Simulation summary

- MgPbO2, sheet, +2% biaxial strain in its plane: PBEsol (remark: doubtful) ionization energy 4.36 eV
- Fe2CoNi (P4/mmm, no. 123): EAM (force field) bulk modulus 141 GPa
- CaFe2O4-type CaCo2O4: r2SCAN lattice constant a 8.780 Å, lattice constant b 2.905 Å, lattice constant c 10.26 Å, density 5.630 g/cm³, mean distance to the nearest neighbour 1.971 Å, shortest distance from Ca to its first shell of neighbours 2.322 Å; vs measured: a = 8.789, b = 2.901, c = 10.282 Å (powder X-ray diffraction, on the paper's own axes)
- NiPt6Ge (P4/mmm, no. 123): WC density of states within about 0.4 eV of the Fermi level 1.163 states/eV per atom
- elpasolite Cs2LiYCl6 (Fm-3m), +1% uniaxial strain along [110]: r2SCAN density 3.286 g/cm³, mean distance to the nearest neighbour 2.835 Å, shortest distance from Y to its first shell of neighbours 2.634 Å, longest distance from Y to its first shell of neighbours 2.637 Å, mean transverse strain -0.260 %; vs measured: unstrained Cs2LiYCl6 (Fm-3m): density = 3.31 g/cm³
- ScInAl2N4 (P2/m, no. 10): PET-MAD-S 1.6 (machine-learned potential) lowest optical phonon at the zone centre (negative if imaginary) 175.6 cm⁻¹
- HfTaC2 (P4/mmm, no. 123): PET-OMAD-S (machine-learned potential) shear modulus (Hill average) 168.0 GPa, Young's modulus (Hill average) 416.8 GPa, elastic constant C11 476.6 GPa, elastic constant C12 224.4 GPa, elastic constant C13 95.38 GPa, elastic constant C33 624.6 GPa; vs measured: HfTaC2 (alloy, Fm-3m): Young's modulus = 559.3 GPa
- wurtzite CuCl (P63mc): MACE-MPA-0 (machine-learned potential) volume 20.1 Å³ per atom; vs measured: volume = 21.25 Å³/atom (diffraction)
- Sb2Se2Te (R-3m, no. 166), +1% biaxial strain in the (0001) plane: PET-OMat-S+D3(BJ) (machine-learned potential) volume 28.3 Å³ per atom; vs measured: unstrained Sb2Se2Te (R3m): volume = 28.79 Å³/atom (diffraction)
- In2Al4As4BiP (P3m1, no. 156), at 1.5 GPa: r2SCAN+SOC density of states within about 0.4 eV of the Fermi level 0.125 states/eV per atom
- TiMo2Si2C5 (R3m, no. 160), +1.5% uniaxial strain along [1-100]: PBE volume 12.0 Å³ per atom
- ScInN2 (R-3m, no. 166): PET-OMat-S (machine-learned potential) bulk modulus 176 GPa
- CaAl2C2 (P2/m): WC density of states within about 0.2 eV of the Fermi level 0.271 states/eV per atom, shear modulus (Hill average) 56.10 GPa, Young's modulus (Hill average) 141.8 GPa, Poisson's ratio (Hill average) 0.264, longitudinal speed of sound in a polycrystal 8.066 km/s, transverse speed of sound in a polycrystal 4.567 km/s
- O'3-sodium nickel oxide: vdW-DF (remark: not the ground state) largest spin moment on one atom 0.709 μB; vs measured: ordered moment = 1 μB (monoclinic Jahn-Teller distorted layered structure, powder, for Ni, neutron diffraction)
- RuCoNi2Si8 (R-3m, no. 166): GFN1-xTB (tight binding) volume 14.9 Å³ per atom
- Ni3Au3Sn2 (Amm2, no. 38): MACE-MPA-0 (machine-learned potential) volume 16.5 Å³ per atom
- SnPbGe2 (Cm, no. 8): r2SCAN+D3(BJ) density of states within about 0.4 eV of the Fermi level 0.092 states/eV per atom
- ZrVSiN (R3m): WC density of states within about 0.2 eV of the Fermi level 0.659 states/eV per atom, mean Fermi velocity 3.215 10⁵ m/s
- α-titanium (P63/mmc, no. 194): PBEsol density 4.778 g/cm³, mean distance to the nearest neighbour 2.836 Å, lattice constant a 2.896 Å, lattice constant c 4.582 Å, shortest distance from Ti to another atom 2.836 Å; vs measured: density = 4.51 g/cm³ (hex), a = 2.95, c = 4.684 Å (hcp, 298 K, average of several determinations)
- Cu2NF (P-4m2, no. 115), +3.6% uniaxial strain along [110], other dimensions held: SevenNet-0 (machine-learned potential) energy relative to the unstrained cell 3.418 meV/atom, uniaxial stress, positive in tension 2.576 GPa
- Pb4S3Se (R-3m): PBEsol formation energy -0.56 eV per atom
- Ba2ZrTiO6 (P4/mmm, no. 123), at 8 GPa: HSEsol calculated smallest direct gap 3.433 eV
- HfGeO4 (I-4m2): HSE06@PBE calculated band gap 4.94 eV
- NaPCrO4 (R-3, no. 148): r2SCAN magnetic moment 0.57 μB per atom
- 4H-Ag (P63/mmc): PBEsol volume 16.7 Å³ per atom; vs measured: volume = 18.04 Å³/atom (diffraction)
- Ti3MoSi4 (Pmmm): TPSS volume 14.2 Å³ per atom
- Nb4V2C3N3 (P3m1, no. 156), +3% biaxial strain in the (11-20) plane: PBEsol strain normal to the (11-20) plane -2.363 %
- 3C-silicon carbide, -1% biaxial strain in the (111) plane: PBEsol volume 10.2 Å³ per atom; vs measured: unstrained SiC (F-43m): volume = 10.35 Å³/atom (diffraction)
- TiSi3O8 (P-4m2, no. 115), -1% uniaxial strain along [001]: r2SCAN (remark: doubtful) electron effective mass 3.70 electron masses
- TiNbGe2Si2 (C2, no. 5), +0.75% shear strain between [010] and [100]: PBEsol density of states within about 0.2 eV of the Fermi level 0.280 states/eV per atom, energy relative to the unstrained cell 0.303 meV/atom, shear stress 0.876 GPa
- PbGe5Si10 (P1, no. 1): PBE (remark: doubtful) electron effective mass 0.34 electron masses
- EuTe (Fm-3m), +2% uniaxial strain along [111], other dimensions held: PBEsol mean Fermi velocity 1.519 10⁵ m/s, largest spin moment on one atom 6.606 μB, energy relative to the unstrained cell 1.956 meV/atom, uniaxial stress, positive in tension 1.197 GPa; vs measured: unstrained EuTe (NaCl type, Fm-3m): ordered moment = 6.94 μB (for Eu, extrapolated to 0 K)